Simulation summary

rhombohedral Al2 As4 Ga3 P1 (space group R3m, #160), -2.4% uniaxial strain along [11-20] by PBEsol0 -> cell volume per atom 22 A^3/atom
tetragonal ordered Hg0.75Zn0.25Se (space group I-42m, #121) by r2SCAN meta-GGA -> cell volume per atom 28 A^3/atom
tetragonal ordered SrTe0.25Se0.75 (space group P4/mmm, #123) by DFT-LDA -> cell volume per atom 30 A^3/atom
rhombohedral C2 Nb1 V2 (space group R-3m, #166) by r2SCAN+rVV10+SOC -> cell volume per atom 11 A^3/atom
Ti2TaW5 (space group C2/m) by EAM (force field) -> cell volume per atom 16 A^3/atom
GeSiC (space group Imm2), -3% uniaxial strain along [100] by PET-OMAD-S (machine-learned potential) -> cell volume per atom 14 A^3/atom
tetragonal Si1 W1 (space group P4/nmm, #129), -1% uniaxial strain along [100] by r2SCAN meta-GGA -> cell volume per atom 14 A^3/atom
hexagonal Al3 Ba2 Si1 (space group P-6m2, #187) by AM05 -> cell volume per atom 29 A^3/atom
tetragonal ordered AlSb0.5As0.5 (space group P4/mmm, #123), +1.2% uniaxial strain along [110] by r2SCAN meta-GGA -> cell volume per atom 21 A^3/atom
monoclinic barium pernitride (space group C2/c, #15) by r2SCAN meta-GGA -> cell volume per atom 18 A^3/atom [experiment: volume = 18.39 Å³/atom (295 K, diffraction)]
monoclinic ordered WS1.5Te0.5 (space group Pm, #6) by optPBE-vdW -> cell volume per atom 21 A^3/atom
monoclinic Al3 As4 Ga2 In1 Sb2 (space group Cm, #8) by r2SCAN meta-GGA -> cell volume per atom 26 A^3/atom
rhombohedral ordered AlP0.5Sb0.5 (space group R3m, #160), at 3 GPa by r2SCAN meta-GGA -> cell volume per atom 24 A^3/atom
cubic Hf2 Ir1 Pd1 (space group Fm-3m, #225) by r2SCAN meta-GGA -> cell volume per atom 18 A^3/atom
WRu2Cu (space group P4/mmm) by r2SCAN meta-GGA -> cell volume per atom 14 A^3/atom
wurtzite zinc sulfide, -1% biaxial strain in the (10-10) plane by r2SCAN meta-GGA -> cell volume per atom 19 A^3/atom [experiment: unstrained ZnS (P63mc): volume = 19.81 Å³/atom (diffraction)]
trigonal selenium by r2SCAN+D3(BJ)+SOC -> cell volume per atom 27 A^3/atom [experiment: volume = 27.10 Å³/atom (diffraction)]
zinc-blende CdSe (space group F-43m) by DFT-LDA -> cell volume per atom 27 A^3/atom [experiment: CdSe (P63mc): volume = 28.05 Å³/atom (diffraction)]
orthorhombic Al2 N1 P1 (space group Pmc2_1, #26) by PET-MAD-S 1.6+D3(BJ) (machine-learned potential) -> cell volume per atom 15 A^3/atom
rhombohedral Al1 As1 S1 Zn1 (space group R3m, #160), -1.2% biaxial strain in the (0001) plane by MACE-MPA-0 (machine-learned potential) -> cell volume per atom 22 A^3/atom
monoclinic Au2 Lu1 O6 Sc1 (space group P2/m, #10) by PET-MAD-S 1.6 (machine-learned potential) -> cell volume per atom 13 A^3/atom
In2GaAlSb4 (space group P-4m2) by DFT (PBEsol) -> cell volume per atom 32 A^3/atom
monoclinic H1 S2 Sb1 (space group C2/m, #12) by rVV10 -> cell volume per atom 22 A^3/atom
orthorhombic ordered Zr1.5Ti1.5Te2 (space group Amm2, #38) by DFT-LDA -> cell volume per atom 23 A^3/atom